First-principles data

calcium antimonide (Ca₂Sb) (I4/mmm) was studied in r²SCANh, where its calculated energy band gap equals 0.53 eV.
Within DFT (PBE), potassium nickel chromium fluoride (KNiCrF₆) (P4/nmm) is found to have a calculated energy band gap of 0.82 eV.
Within DFT (PBE), NbAu₂ intermetallic (P6/mmm) is found to have a ρ_calc of 15.36 g/cm³, a formation energy with respect to competing phases of -59 meV atom⁻¹, a cohesive energy of the solid of 4.51 eV atom⁻¹ and a N(EF) of 0.30 per eV per atom.
potassium beryllium phosphide (K₄BeP₂) (R3̄m) was studied in r2SCAN meta-GGA, where its atomic volume equals 32.2 Å³/atom. As measured, it has a volume of 32.36 Å³/atom (diffraction).
IrPt₂Zn₅ intermetallic (Pnma) was studied in r²SCAN+rVV10, where its G equals 47 GPa and its modulus of elasticity equals 129 GPa.
Within DFT (PBE), niobium iron boride (NbFe₃B₂) (P6/mmm) is found to have a ρ_calc of 7.69 g/cm³ and a cohesive energy of the solid of 6.05 eV atom⁻¹.
Within r²SCAN with independent particles and HSE06's gap, rubidium sodium zinc phosphide (RbNaZn₂P₂) (P3̄m1) (gap: HSE06, wavelength: 589, thickness: 500) is found to have a variation of the optical absorption onset with polarisation of 0.92 eV, a linear absorption coefficient at a wavelength of 589 nm of 3.08 per μm, a theoretical maximum solar cell efficiency for a film 500 nm thick of 27.3 % and an independent-particle electronic dielectric constant of 7.30.
Within DFT (PBE), Zr3Mn2Si3 (Cmcm) (transition: Néel) is found to have a magnetic disordering energy of 37 meV per spin, a ratio of spin-disordered to spin-ordered local moment magnitude of 100 % and a pressure of the spin-disordered paramagnetic state relative to the magnetically ordered state of 0.1 GPa.
Within r²SCAN+U, PbSb2O6-type CaSb2O6 (P-31m) is found to have a magnetic moment per atom of 0.00 μB/atom.
LuZrTaO6 (Cm) was studied in HSE06 hybrid DFT, where its calculated energy band gap equals 5.05 eV.
Within r2SCAN meta-GGA, CaThF6 (P-6m2) is found to have a magnetic moment per atom of 0.00 μB/atom.
Within r2SCAN meta-GGA, GdPdAs (P63mc) (remark: the magnetic order is undecided) is found to have a site magnetic moment (max.) of 7.03 μ_B, a μ0M of 1.34 T, an absolute value of the spin polarization at EF of 78 % and an E(lowest non-FM order) − E(FM) of 0.0 meV per magnetic atom.
beryllium niobium nitride (Be₂NbN₃) (C2/c) was studied in r2SCAN meta-GGA, where its ρ_calc equals 4.38 g/cm³, its formation energy with respect to competing phases equals 25 meV atom⁻¹ and its cohesive energy of the solid equals 5.86 eV atom⁻¹.
Within r2SCAN meta-GGA, Mn₃Fe₃SiAs₂ (P6̄2m) is found to have a calculated energy band gap of 0.00 eV.
Within r2SCAN meta-GGA, Ba₅Cu₂Sb₂Te₃ (R3̄m) is found to have a ρ_calc of 5.51 g/cm³, a formation energy with respect to competing phases of 28 meV atom⁻¹ and a cohesive energy of the solid of 3.94 eV atom⁻¹.
KCrN₂H₂ (R3̄m) was studied in HSE06 hybrid DFT, where its calculated energy band gap equals 2.15 eV.
Within r2SCAN meta-GGA, lithium nickel oxide (Li₃NiO₃) (P4₂/mnm) is found to have a calculated Eg^dir of 0.90 eV.
rhenium(IV) fluoride (Fdd2) was studied in r²SCAN+rVV10, where its magnetic moment per atom equals 0.00 μB/atom.
Within r2SCAN meta-GGA, lanthanum iridium silicide (La₂Ir₃Si₅) (Ibam) is found to have a ρ_calc of 9.39 g/cm³, a formation energy with respect to competing phases of -9 meV atom⁻¹, a cohesive energy of the solid of 6.28 eV atom⁻¹ and a N(EF) of 0.36 per eV per atom.
Within r2SCAN meta-GGA, lithium aluminum vanadium oxide (LiAlVO₃) (C2/m) is found to have a formation enthalpy of -2.69 eV atom⁻¹.
titanium iron gallium arsenide (Ti₂Fe₄GaAs) (P4/mmm) was studied in r2SCAN meta-GGA, where its ρ_calc equals 8.15 g/cm³, its formation energy with respect to competing phases equals 175 meV atom⁻¹ and its cohesive energy of the solid equals 4.46 eV atom⁻¹.
Within r²SCAN+rVV10, PbC₆ClF (P1) is found to have a G of 53 GPa and a modulus of elasticity of 133 GPa.
nickel oxide (Ni₈O₉) (Cm) was studied in r²SCAN+U, where its atomic volume equals 9.4 Å³/atom.
Within DFT (PBE), URu₂In intermetallic (Pa3̄) is found to have a magnetic moment per atom of 0.17 μB/atom.